Within LDA, hcp rhenium (remark: doubtful) is found to have an average electron speed at the Fermi level of 5.238 10⁵ m/s.
Within LDA, BaAu2 [P6/mmm] is found to have an average electron speed at the Fermi level of 6.985 10⁵ m/s.
CsCl-type iron rhodium was studied in PBEsol, where its average electron speed at the Fermi level equals 3.089 10⁵ m/s, its spin polarization near E_F equals -77.81 % and its maximum site-projected spin moment equals 3.200 Bohr magnetons. In experiments on it, the ordered moment is 3 μB (CsCl structure, for Fe, neutron scattering).
Ru2FePb [Fm-3m] was studied in PBEsol, where its average electron speed at the Fermi level equals 3.767 10⁵ m/s and its maximum site-projected spin moment equals 3.139 Bohr magnetons.
Within r2SCAN+D4, GdLi [Pm-3m] is found to have an average electron speed at the Fermi level of 3.727 10⁵ m/s and a maximum site-projected spin moment of 7.228 Bohr magnetons.
Within LDA (VWN), TiS2 [P-3m1] is found to have an average electron speed at the Fermi level of 3.568 10⁵ m/s.
zirconium(III) nitride [P63/mmc] was studied in rev-vdW-DF2 (remark: doubtful), where its average electron speed at the Fermi level equals 4.669 10⁵ m/s.
Within r²SCAN, NiPt [P-6m2] (remark: doubtful) is found to have an average electron speed at the Fermi level of 3.066 10⁵ m/s.